First-principles data

## (100) NbOF3 surface (space group Cmcm)
r²SCAN+rVV10 results
surface energy γ: 0.22 J/m2

## beta-CdAg2I4 (space group I-4)
r²SCAN+rVV10 results
volumetric mass density: 5.45 g/cm^3
signed distance to the hull of all other phases (positive above): 18 meV/atom
cohesive energy: 2.37 eV per atom

## Al30Ga14In4N48 doped with tin and strained to −1%
HSE (32% exact exchange) with Kumagai-Oba charge correction results
depth of the (+1/−1) charge-state transition level: 0.271 eV
effective Hubbard U of the defect: -0.180 eV

## ZrH2P2O6 (space group P-3m1)
r2SCAN results
r2SCAN electronic dielectric constant: 3.03

## (0001) Hg5Pd3Cs2 surface (space group R-3m)
r2SCAN results
work function Φ: 1.36 eV

## Tl5Pt3Cs (space group P6/mmm)
r2SCAN results
net magnetic moment μ: 0.00 μ_B/atom

## half-Heusler FeTiSb
PBE results
maximum on-site magnetic moment: 1.24 μB
magnetic polarization J: 0.21 T
absolute value of the spin polarization at EF: 74 %
lowest energy among non-FM spin configurations, referenced to FM: 33 meV per magnetic atom

## Sr2TeCl2 (space group P-3m1)
HSE06 results
computed Eg: 3.87 eV

## GaAs with Be impurities at 10^18.45 cm⁻³, grown at 830 °C under conditions corresponding to 0.33 on a scale from anion-poor (0) to anion-rich (1)
HSE (33% exact exchange) defect energies in mass action results
remark: in holes, at the solubility limit
log₁₀(doping limit/cm⁻³): 19.63

## crystal of GaAs strained to +0.3% and doped with 1×10¹³ silicon atoms per cubic centimeter
effective-mass theory with HSE06 parameters and dopant level results
dopant ionization energy: 26.4 meV
root mean square (RMS) radius: 3.72 nm

## FeThC2 (space group Amm2)
r2SCAN results
net magnetic moment μ: 0.00 μ_B/atom

## cubic Cu5Gd
r2SCAN results
remark: the magnetic order is undecided
net magnetic moment μ: 0.00 μ_B/atom

## NbEuF6 (space group R-3m)
r2SCAN results
maximum on-site magnetic moment: 6.59 μB
magnetic polarization J: 0.56 T
lowest energy among non-FM spin configurations, referenced to FM: 9 meV per magnetic atom

## WSe2, doped with 10^17.1 cm⁻³ Nb, grown at 600 °C with anion share 0.3
VASP (PBEsol with hybrid band edges) results
log₁₀(p/cm⁻³): 16.77
EA − EV: 0.139 eV
log₁₀(solubility/cm⁻³): 20.31
supersaturation expressed as a chemical potential difference: -1.13 eV

## Ga3InAs4 under +1.1% strain
HSE with spin-orbit coupling, exact exchange interpolated by composition results
lowest indirect valley (X or L) energy above the direct valley: 0.580 eV

## Hg2Hf2O (space group P-3m1)
r2SCAN results
volumetric mass density: 14.52 g/cm^3
signed distance to the hull of all other phases (positive above): 252 meV/atom
cohesive energy: 4.29 eV per atom
DOS at the Fermi level: 0.45 per eV per atom

## LuAuSn (space group F-43m)
r²SCAN+rVV10 results
volume per atom: 23.7 Å³/atom
measured: volume = 23.58 Å³/atom (diffraction)

## (100) AlCuSiSe4 surface (space group I-4)
r²SCAN+rVV10 results
semilocal EA: 3.90 eV
E_vac − E_VBM (semilocal DFT): 6.23 eV

## CdKP (space group P4/nmm)
r2SCAN results
ΔEf: -0.48 eV per atom

## ThLaSiI (space group P3m1)
r2SCAN results
volume per atom: 32.0 Å³/atom

## Ga4AsP3 (thickness 0.5 um, dopant conc. 1E+15 cm-3)
VASP (mBJ) results
voltage at breakdown: 28.3 V
electron drift velocity at the breakdown field: 0.599 10⁷ cm/s
field at which the hole ionization coefficient β equals 10⁴ cm⁻¹: 0.495 MV/cm

## (11-23) Mo5V2S13 surface (space group R3)
RPBE results
remark: relaxed again to a c axis 14% longer than its try's
RPBE-calculated hydrogen adsorption energy ΔE_H*: -0.22 eV
RPBE-calculated sulfur adsorption energy ΔE_S*: -0.54 eV
RPBE adsorption energy difference E_ads(H) − E_ads(S): 0.32 eV

## TaNaO3 (space group R3c)
r2SCAN results
stabilisation energy of the self-trapped hole relative to the delocalised hole: 0.62 eV
self-trapped hole (STH) level above Ev: 1.86 eV

## GaRbO2 (space group I-42d)
HSE06 results
computed smallest direct band-gap energy Eg,dir: 4.89 eV